DFT results

compound	space group	system	lab value	method	result
Ag2CuIn2	I4mm	-	-	vdW-DF3-opt1	volume 18.4 Å³ per atom
Mn5Ga	Cmmm	-	-	PBEsol+SOC	density of states within about 0.2 eV of the Fermi level 1.004 states/eV per atom; largest spin moment on one atom 2.626 μB; largest orbital moment on one atom, in size 0.006 μB
AlGaO3	C2/c	+0.8% biaxial strain in the (001) plane	AlGaO3 (alloy, R-3c): band gap = 6.45 eV (film, XPS energy-loss onset)	DFT (r2SCAN)	computed smallest direct gap 3.812 eV
Mg2HgCdSe4	P3	-	-	DFT (r2SCAN)	volume 27.7 Å³ per atom
sodium indate	R-3m	-2.4% uniaxial strain along [1-100], other dimensions held	NaInO2 (R-3m): optical gap = 3.85 eV (from a Tauc plot, at an unstated temperature, by diffuse reflectance, on a powder)	r²SCAN0	computed band gap 4.81 eV
TaFeNi2	P4/mmm	-	-	SevenNet-l3i5 (machine-learned potential)	formation energy -0.23 eV per atom
bromine	Cmce	-	-	r²SCAN+D3(BJ)	hole mass (harmonic mean over directions) 2.191 m_e
BaSr3O8	Pmm2	+1.12% shear strain between [001] and [100]	-	DFT (PBEsol)	median energy of the optical transitions 9.351 eV; energy relative to the unstrained cell 0.243 meV/atom; shear stress 0.395 GPa
Hg2TeS	P1	-	-	DFT (PBEsol)	lattice constant a 4.395 Å; lattice constant b 7.486 Å; lattice constant c 10.61 Å; density 8.693 g/cm³; mean distance to the nearest neighbour 2.543 Å; shortest distance from Hg to its first shell of neighbours 2.418 Å
Cs2TaOCl5	I4mm	-	-	DFT (r2SCAN)	hole mass (harmonic mean over directions) 1.993 m_e
Sn6SSeTe4	Cm	-	-	DFT (LDA)	volume 31.9 Å³ per atom
Sc6Zn6In2Sn	C2/m	-	-	DFT (PBEsol)	formation energy -0.45 eV per atom
carbon dioxide	P6222	-	CO2 (Pa-3): volume = 14.82 Å³/atom (150 K, diffraction)	DFT (PBEsol)	volume 8.1 Å³ per atom
Nb3Mo2Cu2	R3m	at 4.5 GPa	-	DFT (PBEsol)	volume 15.2 Å³ per atom
CrTi2HfN4	Cmmm	-	-	DFT (PBEsol)	longest distance from Ti to its first shell of neighbours 2.125 Å
CI2Se4	Pna21	-	-	HSE06+D3	computed band gap 2.34 eV
AsSe	P21/c	+2% uniaxial strain along [010], other dimensions held	-	r²SCAN+D3(BJ)	hole mass (harmonic mean over directions) 0.848 m_e
InNF	C2/m	-	-	DFT (LDA)	volume 18.1 Å³ per atom
Mo4Se2TeS5	Cm	-	-	rVV10	volume 20.9 Å³ per atom
KAgC2N2	R-3m	-3% uniaxial strain along [1-100]	-	hybrid DFT (HSE06)	computed smallest direct gap 4.692 eV
BaYLiSe3	Cmcm	-	-	DFT (PBEsol)	computed smallest direct gap 1.517 eV
gallium(III) selenide	P61	-0.5% biaxial strain in the (10-10) plane	unstrained Ga2Se3 (α, sphalerite, F-43m): smallest direct gap = 2.1 eV	hybrid DFT (HSE06)	computed smallest direct gap 1.976 eV; energy relative to the unstrained cell 0.397 meV/atom; mean in-plane stress, positive in tension -0.412 GPa
CsCdCoH6	P312	at 12 GPa	-	DD-r²SCANH	computed smallest direct gap 4.767 eV
Cd3SbBr3	Pm	-	-	MACE-MPA-0 (machine-learned potential)	shear modulus (Hill average) 3.54 GPa; Young's modulus (Hill average) 9.71 GPa; Poisson's ratio (Hill average) 0.371; longitudinal speed of sound in a polycrystal 2.030 km/s; transverse speed of sound in a polycrystal 0.918 km/s; elastic Debye temperature 90.52 K